cubic AlAs2In (F-43m, #216) by PBEsol => calculated lowest direct bandgap 0.595 eV
hexagonal gallium(II) sulfide (P-6m2, #187), +1.5% (0001) biaxial strain by PBE0 => calculated lowest direct bandgap 2.782 eV [expt.: unstrained GaS (hexagonal layered, P63/mmc): smallest direct gap 3.1 eV]
monoclinic CdSe2Zn (Cm, #8) by HSE06@PBE => calculated lowest direct bandgap 1.791 eV [expt.: CdSe2Zn (alloy, F-43m): band gap 2.1 eV (experimental value quoted from Adachi's 2009 compilation)]
cubic perovskite potassium tantalate by PBE => calculated lowest direct bandgap 2.847 eV [expt.: smallest direct gap 4.15 eV (295 K, spectroscopic ellipsometry)]
cubic magnesium sulfide (Fm-3m, #225), using the MgSe cell parameters by B3LYP => calculated lowest direct bandgap 3.978 eV
orthorhombic GeO6Si2 (C222, #21), +1.5% (100) biaxial strain by PBE => calculated lowest direct bandgap 4.308 eV
KSnP (P63mc), on the lattice of KSnAs by HSE06@PBE => calculated lowest direct bandgap 0.801 eV
copper(I) iodide-V by LDA => calculated lowest direct bandgap 1.747 eV [expt.: CuI (F-43m): band gap 2.95 eV (298 K)]
cubic cesium hexachlorotitanate (Fm-3m, #225) by PW91 => calculated lowest direct bandgap 2.267 eV
monoclinic SSe3Zr2 (Cm, #8), -0.5% (100) biaxial strain by HSE06@PBE => calculated lowest direct bandgap 0.847 eV
InS, sheet, on the lattice of InSe by PBE0@PBE => calculated lowest direct bandgap 2.772 eV
Al2PAs (P3m1), at 1.5 GPa by HSE06@PBE => calculated lowest direct bandgap 2.602 eV
I2NbSe, 2D sheet, biaxially strained in plane by +1.2% by PBEsol => calculated lowest direct bandgap 0.679 eV
monoclinic hafnium oxide (C2/m, #12) by PBE => calculated lowest direct bandgap 5.248 eV [expt.: HfO2 (monoclinic, P21/c): smallest direct gap 5.61 eV (powder, 300 K, diffuse reflectance)]
trigonal C4HfSi3 (P3m1, #156), at 20 gigapascals by r²SCAN => calculated lowest direct bandgap 1.547 eV
wurtzite GaAs (P63mc), +3% biaxial strain in the (0001) plane by PBEsol+D3 => calculated lowest direct bandgap 0.170 eV [expt.: unstrained GaAs (F-43m): band gap 1.42 eV (300 K)]
tetragonal HZO (P-4m2, #115) by PBE0 => calculated lowest direct bandgap 6.821 eV
monoclinic silicon disulfide (P21/c, #14), +1.5% (100) biaxial strain by revPBE+D3(BJ) => calculated lowest direct bandgap 2.774 eV
tetragonal strontium titanate (P4mm, #99) by GW (G₀W₀@PBE) => calculated lowest direct bandgap 3.886 eV [expt.: SrTiO3 (cubic perovskite): smallest direct gap 3.75 eV (Γ-Γ)]
orthorhombic GaInN3Y (Imm2, #44) by HSE06@PBE => calculated lowest direct bandgap 1.490 eV
monoclinic calcium tellurite (P21/m, #11) by BLYP => calculated lowest direct bandgap 2.945 eV
rhombohedral AlO6ScY2 (R3, #146) by HSE06 => calculated lowest direct bandgap 6.500 eV
chalcopyrite silver indium telluride by PBE (remark: doubtful: the gap is so narrow that the bands may be crossed or inverted) => calculated lowest direct bandgap 0.053 eV [expt.: smallest direct gap 1.12 eV (300 K, absorption)]
titanium nitride bromide, 2D sheet by HSE06 => calculated lowest direct bandgap 1.552 eV